## In4N2PAs (R3m)
DFT (r2SCAN) results
remark: without LO-TO splitting
highest optical phonon frequency at Γ: 529 cm⁻¹

## Co$_2$Mn$_3$O$_8$ (No. 186)
DFT (r2SCAN) results
remark: not the ground state; doubtful: the cell isn't fully relaxed
atomic volume: 10.0 A^3/atom
experiment: Co2Mn3O8 (Pmn21): volume 10.16 Å³/atom (diffraction)

## KYIn$_2$I$_6$ (No. 146)
DFT (PBEsol) results
B$_0$: 12 GPa

## Cd$_3$Mg$_5$S$_6$Se$_2$ (No. 156)
MACE-MPA-0 (machine-learned potential) results
B$_0$: 51 GPa

## Be3Mg2CdSe6 (C2)
PET-MAD-S 1.6 (machine-learned potential) results
B$_0$: 59 GPa

## K$_3$F$_2$Cl (No. 71)
DFT (LDA) results
atomic volume: 21.7 A^3/atom

## CaZrF6 (Cmme)
hybrid DFT (HSE06) results
calculated E$_g$ (direct): 8.648 eV

## CdSn$_4$O$_5$ (No. 119)
mTASK results
average DOS within approximately ±0.2 eV of the Fermi level: 0.352 states/eV per atom

## SrScPO (Pmc21)
DFT (PBEsol) results
atomic volume: 23.0 A^3/atom

## Pd$_4$GeSi (No. 123)
DFT (LDA) results
heat of formation: -0.57 eV atom⁻¹

## ZrCuSn (No. 186), under biaxial strain of +1% in the (0001) plane
MGGAC results
average DOS within approximately ±0.2 eV of the Fermi level: 0.336 states/eV per atom

## Mg4TaNbN6 (Cm), +2.4% biaxial strain in the (100) plane, other dimensions held
r2SCANh results
calculated E$_g$ (direct): 4.024 eV

## RbLiHgTe$_2$ (No. 119)
DFT (PBEsol) results
second-order elastic constant C$_{13}$: 12.30 GPa
second-order elastic constant C$_{33}$: 32.06 GPa
second-order elastic constant C$_{44}$: 7.37 GPa
Hill-averaged Poisson ratio: 0.291
longitudinal wave velocity of the polycrystalline aggregate: 2.429 km/s
shear sound speed (polycrystalline): 1.319 km/s

## A15 Mo3Sn (Pm-3n)
hybrid DFT (HSE06) results
atomic volume: 16.3 A^3/atom

## Ca$_2$BiBr (No. 166), constrained to the Ca$_2$BiI lattice
MS0 results
calculated E$_g$ (direct): 0.905 eV

## Cs$_3$HF$_2$ (No. 164)
DFT (LDA) results
atomic volume: 25.6 A^3/atom